When AuAgIn2 (Pmma) is calculated with DFT-PBE (remark: doubtful: it includes the strain energy of another functional's geometry), the formation energy from the elements is -0.10 eV atom⁻¹.

Experimentally, AlPO4 (P3221) has a volume of 12.88 Å³/atom (298 K, diffraction). We ran MACE-MPA-0 (machine-learned potential) on low-cristobalite AlPO4 (C2221, no. 20) and found that its mean atomic volume is 16.0 Å³ per atom.

We ran DFT-PBEsol on InGaPAs (Pmm2, no. 25) (1 + 1 superlattice) (remark: doubtful: the gap is so narrow that the bands may be inverted) and found that its conduction-band effective mass is 0.03 m_e.

When SnPbGe2P2As2 (Cm, no. 8) (2 + 2 superlattice) is calculated with r²SCAN+SOC, the density of states within about 0.4 eV of the Fermi energy is 0.291 states/eV per atom.

We ran MS2 on a sheet of PtS2 (two layers, turned 180°, S over a deeper S) (remark: doubtful) and found that its valence band maximum below the vacuum level is 5.87 eV.

When Li2Zn3Te4 (P-43m, no. 215) is calculated with PBEsol+D3(BJ) (remark: doubtful: it includes the strain energy of another functional's geometry), the formation energy from the elements is -0.52 eV atom⁻¹.

When a sheet of Bi2Se2Te (two layers, parallel, Se over Se) is calculated with r²SCAN+D3(BJ), the lattice parameter a is 4.214 Å, the mean nearest-neighbour (NN) spacing is 2.938 Å, the height difference Δz between the highest and lowest atoms is 18.26 Å and the center-to-center interlayer distance is 10.97 Å.

When W4S4Se3Te (Pm, no. 6) is calculated with PET-OMAD-S+D3(BJ) (machine-learned potential), the arithmetic mean of the Voigt and Reuss shear moduli is 51.04 GPa, the E_Hill is 126.0 GPa, the highest Γ-point phonon frequency of the simulation cell is 419.3 1/cm and the ν_VRH is 0.234.

We ran DFT (LDA) on a sheet of NbSSe (two layers, turned 180°, Se over a hollow) (remark: doubtful) and found that its E_vac − EF is 6.08 eV.

When NiSn (P63/mmc, no. 194) is calculated with DFT-r2SCAN, the theoretical band gap Eg is 0.00 eV.

We ran PET-OMat-S (machine-learned potential) on SrNaInHg (P4/mmm) (2 + 2 superlattice) and found that its bulk modulus B0 is 22 GPa.

In experiments on LiAg (CsCl type, Pm-3m), the density is 5.99 g/cm³. We ran DFT-PBEsol on LiAg (R-3m, no. 166) (2 + 2 superlattice) and found that its density ρ is 5.756 g/cc, its mean nearest-neighbour (NN) spacing is 2.743 Å, its lattice parameter a is 2.852 Å, its unit-cell edge length c is 28.21 Å, its average distance between Li and its 12 nearest neighbours is 2.881 Å and its average distance between Ag and its 12 nearest neighbours is 2.843 Å.

When Si (Fd-3m) is measured, the band gap is 1.12 eV (cubic, 298 K). We ran LAK on Si and found that its theoretical band gap Eg is 1.19 eV.

When AlInGa2SbAs3 (P3m1, no. 156) (3 + 3 superlattice) is calculated with DFT-PBE, the mean atomic volume is 26.8 Å³ per atom.

When In2GaAlSb2As2 (P1, no. 1) (2 + 2 superlattice) is calculated with PET-OMat-S (machine-learned potential), the bulk modulus B0 is 46 GPa.

We ran DFT-PBEsol on Ti2MoWC2 (P3m1) (1 + 1 superlattice) and found that its formation energy from the elements is -0.51 eV atom⁻¹.

We ran PBE+D3(BJ) on a freestanding sheet of SnS2 (two layers, turned 180°, S over S) and found that its electron affinity is 5.27 eV.

We ran LAK on Fe4PdPtNi2 (P4/mmm, no. 123) (1 + 1 superlattice) and found that its density of states within about 0.4 eV of the Fermi energy is 0.553 states/eV per atom, its spin polarization around the Fermi energy is -55.83 % and its maximum site-projected spin moment is 3.098 μ_B.

Measurements on CsAuO (tetragonal, KAgO type, I-4) find a density of 7.26 g/cm³ (directly measured density). When CsAuO (Cmcm, no. 63) is calculated with DFT-r2SCAN, the lattice parameter a is 5.834 Å, the unit-cell edge length b is 10.68 Å, the unit-cell edge length c is 5.931 Å, the density ρ is 6.214 g/cc, the mean nearest-neighbour (NN) spacing is 2.346 Å and the average distance between Au and its 2 nearest neighbours is 2.024 Å.

When a freestanding sheet of Sb2SeTe2 (two layers, parallel, Te over Sb) is calculated with HSE06@PBE, the theoretical band gap Eg is 0.67 eV.

We ran DFT (LDA) on HfZrTi2N4 (Cm, no. 8) (1 + 1 superlattice) and found that its density of states within about 0.4 eV of the Fermi energy is 0.380 states/eV per atom.

When Mg2AuAgCd2 (P-6m2) is calculated with PW91 (remark: doubtful: it includes the strain energy of another functional's geometry), the formation energy from the elements is -0.25 eV atom⁻¹.

When LaGe2 (P6/mmm, no. 191) is calculated with MACE-MPA-0 (machine-learned potential), the formation energy from the elements is -0.67 eV atom⁻¹.

We ran r²SCAN+rVV10 on a freestanding sheet of IrO2 (two layers, turned 180°, O over O) and found that its E_vac − EF is 6.74 eV.

When Sr2SeSO6 (Pm, no. 6) (1 + 1 superlattice) is calculated with revPBE+D3(BJ) (remark: doubtful), the conduction-band effective mass is 0.94 m_e.

When EuCd2SbAs (P3m1, no. 156) (1 + 1 superlattice) is calculated with RPBE, the total magnetic moment per atom is 1.40 μ_B/atom.

When a freestanding sheet of MoSe2 (two layers, parallel, Se over Se) is calculated with DFT-HSE06, the theoretical direct gap Eg,dir is 2.118 eV.

We ran DFT-PBE on Ga2AlInSb4 (Pmm2, no. 25) (1 + 1 superlattice) and found that its average distance between In and its 4 nearest neighbours is 2.841 Å.

When Mg2LiAu (Fm-3m, no. 225) (1 + 1 superlattice) is calculated with SevenNet-l3i5 (machine-learned potential), the mean atomic volume is 17.9 Å³ per atom.

We ran PBE+D3(BJ) on a freestanding sheet of Bi2S3 (two layers, turned 180°, S over S) and found that its valence band maximum below the vacuum level is 6.28 eV.

When ScInGa2O6 (P-6m2, no. 187) (2 + 2 superlattice) is calculated with WC, the mean atomic volume is 11.5 Å³ per atom.

When Ti2AgLi (P4mm, no. 99) is calculated with DFT-PBE, the formation energy from the elements is -0.03 eV atom⁻¹.